When NaLiTe(010) (space group Pnma, No. 62) (9.1-Å-thick slab) is calculated with DFT-HSE06, the theoretical smallest direct gap is 2.846 eV.
When Hf2SnSe6 (space group C2/m, No. 12) is calculated with mBEEF, the theoretical smallest direct gap is 1.196 eV.
We ran DFT-HSE06 on potassium tribromide(010) (space group P-1, No. 2) (12.3-Å-thick slab) and found that its theoretical smallest direct gap is 1.829 eV.
We ran DFT-HSE06 on SrLaCuSe3(010) (space group P2_1/m, No. 11) (4.1-Å-thick slab) and found that its theoretical smallest direct gap is 2.853 eV.
In experiments on bulk SnS (alpha-SnS, orthorhombic Pnma), the smallest direct gap is 1.3 eV (single crystal, 300 K, spectroscopic ellipsometry). When tin monosulfide(100) (space group I4/m, No. 87) (16.6-Å-thick slab) is calculated with DFT-HSE06, the theoretical smallest direct gap is 2.189 eV.
When the (111) surface of Rb2PdF6 (space group Fm-3m) (4.9 Å film) is calculated with DFT-HSE06, the theoretical smallest direct gap is 4.855 eV.
When yttrium fluoroselenide (space group P6_3/mmc, No. 194) is calculated with DFT-r2SCAN, the theoretical smallest direct gap is 2.231 eV.
When PbCdSnS3(11-20) (space group P3m1, No. 156) (6.0-Å-thick slab) is calculated with DFT-HSE06, the theoretical smallest direct gap is 1.159 eV.
We ran DFT-PBEsol on the (10-10) surface of Pb2Sn2SeTe3 (space group R-3m) (6.4 Å film) and found that its theoretical smallest direct gap is 0.307 eV.
We ran HISS on Cs2LiSb(010) (space group Cmcm, No. 63) (8.7-Å-thick slab) and found that its theoretical smallest direct gap is 0.735 eV.
When GaBN2 (space group P3m1, No. 156) is calculated with DFT-HSE06, the theoretical smallest direct gap is 4.906 eV.
Experimentally, bulk Sc2S3 (Fddd) has a band gap of 2.78 eV. When scandium(III) sulfide(10-10) (space group R-3c, No. 167) (7.4-Å-thick slab) is calculated with HISS, the theoretical smallest direct gap is 3.156 eV.
We ran DFT-HSE06 on ZrSnO4 (space group I-4m2, No. 119) and found that its theoretical smallest direct gap is 5.359 eV.
We ran DFT-HSE06 on La2OSe2(100) (space group Cmc2_1, No. 36) (8.3-Å-thick slab) and found that its theoretical smallest direct gap is 2.717 eV.
We ran HISS on a (11-20) film of CdInPSe (about 8 Å thick (on the ordered crystal's own axes), with Sb for the outermost P) and found that its theoretical smallest direct gap is 2.267 eV.
When Cs2Tl3Cl5(100) (space group C2/m, No. 12) (6.7-Å-thick slab) is calculated with DFT-HSE06, the theoretical smallest direct gap is 4.218 eV.
When K2PdTe2 (space group Immm) is calculated with HISS, the theoretical smallest direct gap is 2.244 eV.
We ran DFT-HSE06 on LaTlSSe (space group R3m) and found that its theoretical smallest direct gap is 3.010 eV and its hole mass (harmonic mean over directions) is 0.360 m_e.
When the (001) surface of RhNbO4 (space group P2/c) (12.8 Å film) is calculated with HISS, the theoretical smallest direct gap is 3.113 eV.
We ran HISS on Mg2Cd3S4Te (space group R3m, No. 160) and found that its theoretical smallest direct gap is 1.581 eV and its hole mass (harmonic mean over directions) is 0.469 m_e.
When the (100) surface of Hg3Zn2Te5 (space group C2) (20.0 Å film) is calculated with HISS, the theoretical smallest direct gap is 1.635 eV.
When the (010) surface of Al3B2P4As (space group Cm) (5.3 Å film) is calculated with DFT-HSE06, the theoretical smallest direct gap is 0.672 eV.
When Rb2MgCdF6(110) (space group Fm-3m, No. 225) (6.0-Å-thick slab) is calculated with HSE12s, the theoretical smallest direct gap is 5.821 eV.
We ran DFT-HSE06 on Cd4ZnS5(11-20) (space group R3m, No. 160) (4.0-Å-thick slab) and found that its theoretical smallest direct gap is 3.185 eV.
We ran DFT-HSE06 on CsBeF3(001) (space group P2_12_12_1, No. 19) (12.9-Å-thick slab) and found that its theoretical smallest direct gap is 8.292 eV.
We ran DFT-HSE06 on SnGeSe4 (space group P-42c) and found that its theoretical smallest direct gap is 1.497 eV.
When K2TlCl3(001) (space group Immm, No. 71) (20.0-Å-thick slab) is calculated with HISS, the theoretical smallest direct gap is 5.132 eV.
We ran DFT-HSE06 on the (110) surface of KLiZnO2 (space group C2/m) (9.4 Å film) and found that its theoretical smallest direct gap is 3.071 eV.
When Rb2CuTaS4(100) (space group Fddd, No. 70) (5.5-Å-thick slab) is calculated with DFT-HSE06, the theoretical smallest direct gap is 1.493 eV.
We ran HSE12 on TlZnCl3(001) (space group C2/m, No. 12) (4.9-Å-thick slab) and found that its theoretical smallest direct gap is 5.734 eV.
When IrAsTe(010) (space group Pca2_1, No. 29) (18.5-Å-thick slab) is calculated with DFT-r2SCAN, the theoretical smallest direct gap is 0.887 eV.
We ran HISS on the (110) surface of Pb3SSeTe (space group C2/m) (12.4 Å film) and found that its theoretical smallest direct gap is 1.604 eV.